Calculated properties

- (0 0 1) YTaN2 surface (Pnma, No. 62), terminated by a half-occupied layer of N over Ta, Y, N, N, Y, Ta, 2 N and Ta: r2SCAN surface formation energy 2.21 J/m²
- W2Se3S (P-6m2), (0001) surface, ending in S over W, from the bulk band edges: HSE06 CBM depth below vacuum 4.37 eV
- 2H-AlN: r2SCAN volume per atom 10.4 Å³/atom [expt.: volume = 10.43 Å³/atom (diffraction)]
- α-quartz SiO2 (P3_221, No. 154), zirconium-copper pair (Zr_{Si}–Cu_{i}): HSE06 metastable (1+/0) donor level above the valence band 6.07 eV, metastable donor ionization energy (1+/0) 1.71 eV
- Rb2AgAs3Se6 (P2_1/c, No. 14): r2SCAN+rVV10 calculated smallest direct gap 1.63 eV
- wolframite-type GaTaO4 (P2/c), Mg on Ga's site: r2SCAN with HSE06 band edges number of unpaired electrons (q = +1) 0.00, number of unpaired electrons (q = 0) 1, number of unpaired electrons (q = -1) 0.00
- (0 1 0) SrRh2Ga2 surface (Fddd, No. 70), terminated by Ga over SrRh2: r2SCAN work function 3.92 eV
- (0 1 1) SrLaZn10 surface (Pmmm, No. 47), terminated by 2 Zn over 4 Zn: r2SCAN work function 4.12 eV
- (10-10) MnBe2 surface (P6_3/mmc, No. 194), terminated by a half-occupied layer of Be over 2 Be and Mn2Be: r2SCAN surface formation energy 2.75 J/m²
- HgBeS2 (I-42d), interstitial S, in the growth that favours it most: r2SCAN with HSE06 band edges defect formation energy of the +4 charge state for E_F at the valence band edge 1.21 eV, defect formation energy of the +3 charge state for E_F at the valence band edge 1.01 eV, defect formation energy of the +2 charge state for E_F at the valence band edge 0.82 eV, defect formation energy of the +1 charge state for E_F at the valence band edge 1.31 eV, defect formation energy of the 0 charge state for E_F at the valence band edge 2.25 eV, defect formation energy of the -1 charge state for E_F at the valence band edge 5.35 eV
- ordered CdTe0.75Se0.25 (P-43m, No. 215), native selenium interstitial, growth conditions most conducive to defect formation: r2SCAN+rVV10 with HSE06 band edges defect formation energy of the +2 charge state for E_F at the valence band edge 1.39 eV, defect formation energy of the +1 charge state for E_F at the valence band edge 1.47 eV, defect formation energy of the 0 charge state for E_F at the valence band edge 1.56 eV, defect formation energy of the -1 charge state for E_F at the valence band edge 3.86 eV, defect formation energy of the -2 charge state for E_F at the valence band edge 5.30 eV
- YF3 (Pnma, No. 62), interstitial zinc (Zn_{i}) diffusion, orthorhombic, doubly positive: r2SCAN [0 1 0] migration barrier 1.44 eV, upper limit of the migration energy for three-dimensional diffusion 2.02 eV